Calculated properties

Compound & Space group & System & Functional & Remark & Calculated electronic band gap [eV] & measured \\
\hline
monoclinic BaSr$_{5}$S$_{2}$Se$_{4}$ & C2/m & - & HSE06 & - & 3.07 & - \\
tetragonal Rb$_{2}$LiTcO$_{4}$ & I$\bar{4}$ & - & HSE06 & - & 2.00 & - \\
cubic BeZn$_{3}$Te$_{4}$ & P$\bar{4}$3m & - & CAM-B3LYP & - & 5.12 & - \\
orthorhombic K$_{3}$H$_{2}$F & Immm & - & HSE06 & - & 4.86 & - \\
monoclinic Sn$_{2}$Ge$_{4}$Se$_{2}$Te$_{3}$S & Cm & - & optB86b-vdW & doubtful: the gap is so narrow that the bands may be crossed or inverted & 0.12 & - \\
full-Heusler VRu$_{2}$Si & - & under 10 GPa & HSE06 & not the ground state & 0.00 & - \\
monoclinic CsInSe & C2/m & - & TPSSh & - & 1.58 & - \\
ZnO & F-43m & +1.2% uniaxial strain along [001] & HSE06 & - & 2.36 & unstrained ZnO (zinc blende, F-43m): band gap 3.27 eV \\
hexagonal BaLaIn$_{4}$ & P6/mmm & - & HSE06 & doubtful: it relaxed to a cell whose proportions differ from the given one's by over 8% & 0.00 & - \\
rhombohedral Tl$_{3}$AsSe$_{3}$ (thallium arsenic selenide) & R3m & under 1 GPa & HSE06 & - & 1.12 & Tl3AsSe3 (R3m) at ambient pressure: band gap 1.3 eV \\
monoclinic In$_{2}$AlGaS$_{4}$ & Cm & biaxially strained by +1% in the (010) plane & DD-r2SCANH & - & 1.94 & - \\
hexagonal V$_{2}$InC & P6$_{3}$/mmc & - & r²SCAN & - & 0.00 & - \\
rhombohedral In$_{2}$GaAl$_{2}$N$_{5}$ & R3m & under uniaxial strain of +2% in the [1$\bar{1}$00] direction, other dimensions fixed & r²SCAN & - & 1.13 & - \\
ScCu2Ga4 & R-3m & - & HSE06 & - & 0.00 & - \\
monoclinic Ca$_{2}$Co$_{2}$Ge$_{2}$C & C2/m & - & HSE06 & - & 0.00 & - \\
triclinic Ba$_{2}$Y$_{2}$Zn$_{3}$Ag$_{5}$ & P1 & - & r2SCAN+SOC & - & 0.00 & - \\
CsSrH2F & P4/mmm & +3% biaxial strain in the (001) plane & HSE06 & - & 3.84 & - \\
tetragonal Cd$_{8}$Al & I4/mmm & - & PBEsol & - & 0.00 & - \\
L12 Au$_{3}$Ni & Pm$\bar{3}$m & - & optB86b-vdW & - & 0.00 & - \\
karrooite (magnesium dititanate) & - & - & DSH & - & 5.85 & band gap 3.4 eV (pseudobrookite) \\
monoclinic ScNbO$_{4}$ (scandium niobate) & P2$_{1}$/c & - & RS-DDH & - & 3.77 & ScNbO4 (monoclinic wolframite-type, P2/c): band gap 4.8 eV (powder, UV-vis diffuse reflectance) \\
orthorhombic TiIrSi$_{2}$ & Pmn2$_{1}$ & - & rSCAN & - & 0.00 & - \\
monoclinic Nb$_{10}$SnPb & C2/m & - & HSEsol & - & 0.00 & - \\
tetragonal Sc$_{4}$HfAg & P4/mmm & - & r2SCAN+rVV10 & - & 0.00 & - \\